{"formula": "monoclinic B4CoMn3", "sg": "Pm, no. 6", "xc": "SevenNet-0 (machine-learned potential)", "G_Hill [GPa]": 74.34, "isotropic Young's modulus in the Voigt–Reuss–Hill (VRH) scheme [GPa]": 199.3, "largest normal-mode wavenumber at the simulation cell's Brillouin-zone center [cm-1]": 778.4, "ΔH_mix relative to CoB (Pnma) and MnB (Pnma) [meV/atom]": 21.56, "Voigt-Reuss-Hill Poisson ratio ν_VRH": 0.341, "longitudinal sound speed in the polycrystalline material [km/s]": 6.714}
{"formula": "Mg3ZnGe2O8", "sg": "P-3m1", "xc": "MACE-MPA-0+D3(BJ) (machine-learned potential)", "G_Hill [GPa]": 46.69, "isotropic Young's modulus in the Voigt–Reuss–Hill (VRH) scheme [GPa]": 123.6, "C11 [GPa]": 160.5, "C12 [GPa]": 92.81, "C13 [GPa]": 62.84, "C33 [GPa]": 321.3}
{"formula": "monoclinic HfNiSi4Ti2", "sg": "Pm, no. 6", "xc": "PET-OMat-S (machine-learned potential)", "G_Hill [GPa]": 47.64, "isotropic Young's modulus in the Voigt–Reuss–Hill (VRH) scheme [GPa]": 125.6, "Voigt-Reuss-Hill Poisson ratio ν_VRH": 0.318}
{"formula": "rhombohedral AlMg", "sg": "R-3m, no. 166", "xc": "PET-MAD-S 1.6 (machine-learned potential)", "G_Hill [GPa]": 30.72, "isotropic Young's modulus in the Voigt–Reuss–Hill (VRH) scheme [GPa]": 77.41, "C11 [GPa]": 90.67, "C12 [GPa]": 33.00, "C13 [GPa]": 32.04, "C33 [GPa]": 110.0}
{"formula": "rhombohedral CdMgO6Sn2", "sg": "R3, no. 146", "xc": "PBEsol", "G_Hill [GPa]": 61.08, "isotropic Young's modulus in the Voigt–Reuss–Hill (VRH) scheme [GPa]": 160.6, "C11 [GPa]": 276.9, "C12 [GPa]": 133.3}
{"formula": "orthorhombic PtSi2Ti", "sg": "Pmn2_1, no. 31", "xc": "PET-MAD-S 1.6 (machine-learned potential)", "G_Hill [GPa]": 57.18, "isotropic Young's modulus in the Voigt–Reuss–Hill (VRH) scheme [GPa]": 153.1}
{"formula": "tetragonal AsGa4P2Sb", "sg": "I-4, no. 82", "xc": "GFN1-xTB (tight binding)", "G_Hill [GPa]": 31.48, "isotropic Young's modulus in the Voigt–Reuss–Hill (VRH) scheme [GPa]": 80.95, "largest normal-mode wavenumber at the simulation cell's Brillouin-zone center [cm-1]": 311.1, "Voigt-Reuss-Hill Poisson ratio ν_VRH": 0.286, "calculated Vickers hardness (empirical relation) [GPa]": 4.753, "longitudinal sound speed in the polycrystalline material [km/s]": 4.777}
{"formula": "monoclinic MgO3Si", "sg": "C2/m, no. 12", "measured": "MgO3Si (Pbca): Poisson's ratio 0.215 (295 K, Voigt-Reuss-Hill average of measured elastic constants); MgO3Si (bridgmanite, Pnma): longitudinal speed of sound 10.94 km/s; MgO3Si (enstatite, Pbca): Debye temperature 731 K (298 K, from elastic constants, from room-temperature elastic moduli); MgO3Si (orthorhombic): transverse speed of sound 4.864 km/s (single crystal, 298 K, Hill average from single-crystal elastic constants, Brillouin scattering); MgO3Si (perovskite, Pnma): shear modulus 177 GPa (298 K, Brillouin scattering); MgO3Si (phase not stated): Young's modulus 90 GPa (ceramic)", "xc": "MACE-MPA-0 (machine-learned potential)", "G_Hill [GPa]": 80.36, "isotropic Young's modulus in the Voigt–Reuss–Hill (VRH) scheme [GPa]": 198.1, "Voigt-Reuss-Hill Poisson ratio ν_VRH": 0.233, "longitudinal sound speed in the polycrystalline material [km/s]": 8.492, "shear sound speed (polycrystalline) [km/s]": 5.011, "elastic Debye temperature θ_D [K]": 756.9}
{"formula": "Mn2Fe5Co", "sg": "C2/m", "xc": "MEAM (force field)", "G_Hill [GPa]": 75.20, "isotropic Young's modulus in the Voigt–Reuss–Hill (VRH) scheme [GPa]": 197.6, "largest normal-mode wavenumber at the simulation cell's Brillouin-zone center [cm-1]": 290.2, "ΔH_mix relative to MnFe3 (R-3m) and MnCo3 (R-3m) [meV/atom]": -29.41, "Voigt-Reuss-Hill Poisson ratio ν_VRH": 0.314, "longitudinal sound speed in the polycrystalline material [km/s]": 5.917}
{"formula": "cubic AsIn4Sb3", "sg": "P-43m, no. 215", "xc": "PBE", "remark": "doubtful: the k-mesh, or the interpolation on it, may be too coarse", "G_Hill [GPa]": 13.50, "isotropic Young's modulus in the Voigt–Reuss–Hill (VRH) scheme [GPa]": 36.31, "Voigt-Reuss-Hill Poisson ratio ν_VRH": 0.344, "calculated Vickers hardness (empirical relation) [GPa]": 2.039, "longitudinal sound speed in the polycrystalline material [km/s]": 3.255, "shear sound speed (polycrystalline) [km/s]": 1.586}
{"formula": "trigonal Hg3S2Se3TeZn3", "sg": "P31m, no. 157", "xc": "PBE", "G_Hill [GPa]": 18.24, "isotropic Young's modulus in the Voigt–Reuss–Hill (VRH) scheme [GPa]": 48.57, "largest normal-mode wavenumber at the simulation cell's Brillouin-zone center [cm-1]": 271.4, "ΔH_mix relative to HgZnSSe (P3m1) and HgZnTeSe (P3m1) [meV/atom]": 0.404, "Voigt-Reuss-Hill Poisson ratio ν_VRH": 0.332, "longitudinal sound speed in the polycrystalline material [km/s]": 3.369}
{"formula": "cubic BaO3Ti", "measured": "Young's modulus 120 GPa (cubic, ceramic, above Tc), C11 214 GPa (cubic), C12 140 GPa (cubic), C44 108 GPa (cubic, single crystal, paraelectric phase); BaO3Ti (P4mm): shear modulus 38 GPa (ceramic, 298 K, about 99% dense, ultrasonic); BaO3Ti (tetragonal, P4mm): Poisson's ratio 0.332 (293 K, polycrystal average from single-crystal data)", "xc": "rigid-ion Morse (force field)", "G_Hill [GPa]": 87.75, "isotropic Young's modulus in the Voigt–Reuss–Hill (VRH) scheme [GPa]": 223.2, "C11 [GPa]": 227.4, "C12 [GPa]": 130.5, "C44 [GPa]": 130.5, "Voigt-Reuss-Hill Poisson ratio ν_VRH": 0.272}
{"formula": "triclinic GeN4O2Si3", "sg": "P1, no. 1", "xc": "PBEsol", "G_Hill [GPa]": 83.39, "isotropic Young's modulus in the Voigt–Reuss–Hill (VRH) scheme [GPa]": 200.4, "ΔH_mix relative to Si2N2O (Cmc21) and Ge2N2O (Cmc21) [meV/atom]": 1.731, "Voigt-Reuss-Hill Poisson ratio ν_VRH": 0.202, "longitudinal sound speed in the polycrystalline material [km/s]": 8.247, "shear sound speed (polycrystalline) [km/s]": 5.042}
{"formula": "Ti3NiSi4", "sg": "Pmc21", "xc": "PET-OMat-S (machine-learned potential)", "G_Hill [GPa]": 66.64, "isotropic Young's modulus in the Voigt–Reuss–Hill (VRH) scheme [GPa]": 173.2, "Voigt-Reuss-Hill Poisson ratio ν_VRH": 0.299}
{"formula": "bct Si", "sg": "I4/mmm, no. 139", "measured": "Si (Fd-3m): shear modulus 68.1 GPa (Voigt average of single-crystal constants), Young's modulus 161 GPa (polycrystal, polysilicon)", "xc": "r²SCAN", "G_Hill [GPa]": 50.67, "isotropic Young's modulus in the Voigt–Reuss–Hill (VRH) scheme [GPa]": 127.7, "C11 [GPa]": 152.0, "C12 [GPa]": 59.10, "C13 [GPa]": 44.70, "C33 [GPa]": 199.9}
{"formula": "rhombohedral BrClN2Zr2", "sg": "R3m, no. 160", "xc": "SevenNet-l3i5+D3(BJ) (machine-learned potential)", "G_Hill [GPa]": 24.92, "isotropic Young's modulus in the Voigt–Reuss–Hill (VRH) scheme [GPa]": 64.95, "C11 [GPa]": 161.3, "C12 [GPa]": 85.77, "C13 [GPa]": 19.88, "C33 [GPa]": 46.65}
{"formula": "tetragonal Ga6TaY", "sg": "I4mm, no. 107", "xc": "PET-MAD-S 1.6 (machine-learned potential)", "remark": "doubtful: it relaxed to a cell whose proportions differ from the given one's by over 8%", "G_Hill [GPa]": 49.17, "isotropic Young's modulus in the Voigt–Reuss–Hill (VRH) scheme [GPa]": 124.2, "C11 [GPa]": 166.7, "C12 [GPa]": 54.85, "C13 [GPa]": 66.52, "C33 [GPa]": 98.41}
{"formula": "monoclinic C2NbV", "sg": "C2/m, no. 12", "xc": "PET-OMAD-S (machine-learned potential)", "G_Hill [GPa]": 156.7, "isotropic Young's modulus in the Voigt–Reuss–Hill (VRH) scheme [GPa]": 396.6, "largest normal-mode wavenumber at the simulation cell's Brillouin-zone center [cm-1]": 705.4, "Voigt-Reuss-Hill Poisson ratio ν_VRH": 0.266, "longitudinal sound speed in the polycrystalline material [km/s]": 8.364, "shear sound speed (polycrystalline) [km/s]": 4.723}
{"formula": "cubic TeZn", "sg": "F-43m, no. 216", "measured": "shear modulus 23.5 GPa, Young's modulus 64 GPa (zincblende, isotropic polycrystal average), C11 71.3 GPa (cubic), C12 40.7 GPa (cubic), C44 31.15 GPa (cubic, single crystal, 298 K), Poisson's ratio 0.3 (isotropic average of measured elastic constants)", "xc": "PET-OMat-S (machine-learned potential)", "G_Hill [GPa]": 18.91, "isotropic Young's modulus in the Voigt–Reuss–Hill (VRH) scheme [GPa]": 49.17, "C11 [GPa]": 56.17, "C12 [GPa]": 33.42, "C44 [GPa]": 26.59, "Voigt-Reuss-Hill Poisson ratio ν_VRH": 0.300}
{"formula": "orthorhombic Cd4HgSe2Te3", "sg": "Imm2, no. 44", "xc": "PET-OMat-S+D3(BJ) (machine-learned potential)", "G_Hill [GPa]": 12.34, "isotropic Young's modulus in the Voigt–Reuss–Hill (VRH) scheme [GPa]": 33.76, "largest normal-mode wavenumber at the simulation cell's Brillouin-zone center [cm-1]": 185.0, "ΔH_mix relative to Cd4HgTe5 (Imm2) and Cd4HgSe5 (Imm2) [meV/atom]": 8.345, "Voigt-Reuss-Hill Poisson ratio ν_VRH": 0.368, "longitudinal sound speed in the polycrystalline material [km/s]": 3.107}
{"formula": "cubic C7Si", "sg": "P-43m, no. 215", "xc": "WC", "G_Hill [GPa]": 337.0, "isotropic Young's modulus in the Voigt–Reuss–Hill (VRH) scheme [GPa]": 758.7, "mixing enthalpy (reference states: C and Si, both in space group Fd-3m) [meV/atom]": 406.8, "Voigt-Reuss-Hill Poisson ratio ν_VRH": 0.126, "calculated Vickers hardness (empirical relation) [GPa]": 50.89, "longitudinal sound speed in the polycrystalline material [km/s]": 15.32}
{"formula": "rhombohedral As2CdK4", "sg": "R-3m, no. 166", "xc": "PET-OMat-S (machine-learned potential)", "G_Hill [GPa]": 7.09, "isotropic Young's modulus in the Voigt–Reuss–Hill (VRH) scheme [GPa]": 18.19, "C11 [GPa]": 25.05, "C12 [GPa]": 7.47, "C13 [GPa]": 7.46, "C33 [GPa]": 31.60}
{"formula": "GaBP2", "sg": "R3m", "xc": "PET-OMat-S (machine-learned potential)", "G_Hill [GPa]": 71.37, "isotropic Young's modulus in the Voigt–Reuss–Hill (VRH) scheme [GPa]": 174.3, "C11 [GPa]": 188.9, "C12 [GPa]": 47.49, "C13 [GPa]": 54.18, "C33 [GPa]": 260.8}
{"formula": "monoclinic CoGeNiSi", "sg": "P2_1, no. 4", "xc": "PET-OMat-S (machine-learned potential)", "G_Hill [GPa]": 67.34, "isotropic Young's modulus in the Voigt–Reuss–Hill (VRH) scheme [GPa]": 178.8}
{"formula": "orthorhombic CuNiSn8", "sg": "C222, no. 21", "xc": "PET-OMat-S (machine-learned potential)", "G_Hill [GPa]": 17.47, "isotropic Young's modulus in the Voigt–Reuss–Hill (VRH) scheme [GPa]": 46.18, "largest normal-mode wavenumber at the simulation cell's Brillouin-zone center [cm-1]": 173.0, "ΔH_mix relative to CuSn4 (Ccce) and NiSn4 (Ccce) [meV/atom]": -1.760, "Voigt-Reuss-Hill Poisson ratio ν_VRH": 0.322, "longitudinal sound speed in the polycrystalline material [km/s]": 3.005}
{"formula": "L10 AgPd", "sg": "P4/mmm", "xc": "PET-MAD-S 1.6 (machine-learned potential)", "G_Hill [GPa]": 40.74, "isotropic Young's modulus in the Voigt–Reuss–Hill (VRH) scheme [GPa]": 110.1, "mixing enthalpy (reference states: Ag and Pd, both in space group Fm-3m) [meV/atom]": -31.46, "Voigt-Reuss-Hill Poisson ratio ν_VRH": 0.351, "longitudinal sound speed in the polycrystalline material [km/s]": 4.002, "shear sound speed (polycrystalline) [km/s]": 1.918}
{"formula": "LaY3O4I4", "sg": "I4mm", "xc": "SevenNet-l3i5+D3(BJ) (machine-learned potential)", "G_Hill [GPa]": 19.27, "isotropic Young's modulus in the Voigt–Reuss–Hill (VRH) scheme [GPa]": 48.02, "largest normal-mode wavenumber at the simulation cell's Brillouin-zone center [cm-1]": 545.4, "ΔH_mix relative to LaOI (P4/nmm) and YOI (P4/nmm) [meV/atom]": 11.77, "Voigt-Reuss-Hill Poisson ratio ν_VRH": 0.246}
{"formula": "monoclinic MoS2Se2W", "sg": "Pm, no. 6", "xc": "MACE-MPA-0+D3(BJ) (machine-learned potential)", "G_Hill [GPa]": 44.81, "isotropic Young's modulus in the Voigt–Reuss–Hill (VRH) scheme [GPa]": 110.6, "Voigt-Reuss-Hill Poisson ratio ν_VRH": 0.234}
{"formula": "rhombohedral Al2AsP", "sg": "R3m, no. 160", "xc": "MACE-MPA-0 (machine-learned potential)", "G_Hill [GPa]": 39.02, "isotropic Young's modulus in the Voigt–Reuss–Hill (VRH) scheme [GPa]": 102.4, "C11 [GPa]": 152.0, "C12 [GPa]": 64.47, "C13 [GPa]": 55.79, "C33 [GPa]": 162.3}
{"formula": "FePd2Co3Ni3", "sg": "P31m", "xc": "PET-OMat-S (machine-learned potential)", "G_Hill [GPa]": 90.08, "isotropic Young's modulus in the Voigt–Reuss–Hill (VRH) scheme [GPa]": 235.3, "largest normal-mode wavenumber at the simulation cell's Brillouin-zone center [cm-1]": 272.3, "ΔH_mix relative to FeCoNi (P3m1) and PdCoNi (P3m1) [meV/atom]": -23.01}
{"formula": "rhombohedral Al2GaIn2P5", "sg": "R3m, no. 160", "xc": "SevenNet-0 (machine-learned potential)", "G_Hill [GPa]": 29.47, "isotropic Young's modulus in the Voigt–Reuss–Hill (VRH) scheme [GPa]": 77.60, "C11 [GPa]": 113.1, "C12 [GPa]": 50.52, "C13 [GPa]": 47.04, "C33 [GPa]": 119.7}
{"formula": "monoclinic GeNiRuSi", "sg": "Pm, no. 6", "xc": "PBE", "G_Hill [GPa]": 96.65, "isotropic Young's modulus in the Voigt–Reuss–Hill (VRH) scheme [GPa]": 244.9}